DFT results

Task: estimate the DFT-LDA result for hcp magnesium metal (remark: without LO-TO splitting).
Answer: highest-frequency Γ mode without LO–TO splitting 259 cm⁻¹
Measurements on it find a highest zone-centre phonon of 7.23 THz (hcp, 290 K, Γ3+ mode, from force-constant fit to measured phonon data).

Q: What does DFT (PBEsol) give for magnesite (MgCO3) (space group R-3c) (-1% biaxial strain in the (0001) plane) (remark: without LO-TO splitting)?
A: The highest-frequency Γ mode without LO–TO splitting is 1457 cm⁻¹.
Experimentally, unstrained MgCO3 (R-3c) has a highest zone-centre phonon of 1446 cm⁻¹ (single crystal, Raman).

Q: What does MACE-MPA-0 (machine-learned potential) give for hexagonal Zr$_{2}$RuC (space group #194) (remark: without LO-TO splitting)?
A: The highest-frequency Γ mode without LO–TO splitting is 484 cm⁻¹.

Task: estimate the DFT (PBEsol) result for B2 PdCu (space group #221) (+2% [110] uniaxial strain, lateral dimensions fixed) (remark: without LO-TO splitting).
Answer: highest-frequency Γ mode without LO–TO splitting 224 cm⁻¹

Task: estimate the PW91 result for tetragonal TiCuAl$_{2}$ (space group #123) (remark: without LO-TO splitting).
Answer: highest-frequency Γ mode without LO–TO splitting 372 cm⁻¹

Q: What does MACE-MPA-0 (machine-learned potential) give for rock-salt ScAs (space group Fm-3m) (remark: without LO-TO splitting)?
A: The highest-frequency Γ mode without LO–TO splitting is 221 cm⁻¹.

Q: What does PET-OMAD-S (machine-learned potential) give for LiRuIn2 (space group Fm-3m) (remark: without LO-TO splitting)?
A: The highest-frequency Γ mode without LO–TO splitting is 342 cm⁻¹.

Task: estimate the DFT (PBEsol) result for rhombohedral B$_{4}$C$_{3}$ (space group #166) (remark: without LO-TO splitting).
Answer: highest-frequency Γ mode without LO–TO splitting 1205 cm⁻¹

Q: What does DFT (PBEsol) give for tetragonal GaAlSb$_{2}$ (space group #115) (+1.5% (001) biaxial strain) (remark: without LO-TO splitting)?
A: The highest-frequency Γ mode without LO–TO splitting is 317 cm⁻¹.

Q: What does optB88-vdW give for CsCl-type YRh (remark: without LO-TO splitting)?
A: The highest-frequency Γ mode without LO–TO splitting is 141 cm⁻¹.

Q: What does DFT (PBEsol) give for calcite-type InBO3 (space group R-3c) (remark: without LO-TO splitting)?
A: The highest-frequency Γ mode without LO–TO splitting is 1222 cm⁻¹.

Task: estimate the DFT (PBEsol) result for tetragonal Hf$_{3}$TiN$_{4}$ (space group #123) (remark: without LO-TO splitting).
Answer: highest-frequency Γ mode without LO–TO splitting 656 cm⁻¹

Q: What does DFT (PBEsol) give for ZrPdSi (space group F-43m) (remark: without LO-TO splitting)?
A: The highest-frequency Γ mode without LO–TO splitting is 268 cm⁻¹.

Q: What does GFN1-xTB (tight binding) give for zinc-blende gallium(III) arsenide (under uniaxial strain of -1.2% in the [110] direction) (remark: without LO-TO splitting)?
A: The highest-frequency Γ mode without LO–TO splitting is 218 cm⁻¹.
Experiment gives unstrained GaAs (F-43m) a highest zone-centre phonon of 269 cm⁻¹ (far-infrared ellipsometry).

Task: estimate the DFT (PBEsol) result for rock-salt thallous bromide (space group #225) (remark: without LO-TO splitting).
Answer: highest-frequency Γ mode without LO–TO splitting 60 cm⁻¹
In experiments on TlBr (Pm-3m), the zone-centre TO phonon is 43 cm⁻¹ (infrared reflectivity oscillator fit).

Task: estimate the MACE-MPA-0 (machine-learned potential) result for B2 YZn (under uniaxial strain of +1.5% in the [001] direction) (remark: without LO-TO splitting).
Answer: highest-frequency Γ mode without LO–TO splitting 130 cm⁻¹

Task: estimate the PET-OMAD-S (machine-learned potential) result for FeSi-type OsSi (space group P213) (remark: without LO-TO splitting).
Answer: highest-frequency Γ mode without LO–TO splitting 467 cm⁻¹

Q: What does DFT (PBEsol) give for tetragonal TaNbMo$_{2}$ (space group #123) (remark: without LO-TO splitting)?
A: The highest-frequency Γ mode without LO–TO splitting is 260 cm⁻¹.

Task: estimate the PET-OMat-S (machine-learned potential) result for NaCl-type yttrium monosulfide (+2% [110] uniaxial strain, lateral dimensions fixed) (remark: without LO-TO splitting).
Answer: highest-frequency Γ mode without LO–TO splitting 282 cm⁻¹

Q: What does PET-OMAD-S (machine-learned potential) give for rhombohedral GaAlN$_{2}$ (space group #166) (remark: without LO-TO splitting)?
A: The highest-frequency Γ mode without LO–TO splitting is 665 cm⁻¹.

Task: estimate the PET-OMAD-S (machine-learned potential) result for Ca2Bi (space group I4/mmm) (remark: without LO-TO splitting).
Answer: highest-frequency Γ mode without LO–TO splitting 216 cm⁻¹

Task: estimate the DFT (PBEsol) result for CsCl-type ruthenium monosilicide (under uniaxial strain of +0.75% in the [110] direction) (remark: without LO-TO splitting).
Answer: highest-frequency Γ mode without LO–TO splitting 249 cm⁻¹

Q: What does r2SCAN meta-GGA give for AlB2-type yttrium diboride (remark: without LO-TO splitting)?
A: The highest-frequency Γ mode without LO–TO splitting is 613 cm⁻¹.

Task: estimate the PET-OMat-S (machine-learned potential) result for B2 RuGa (space group #221) (remark: without LO-TO splitting).
Answer: highest-frequency Γ mode without LO–TO splitting 208 cm⁻¹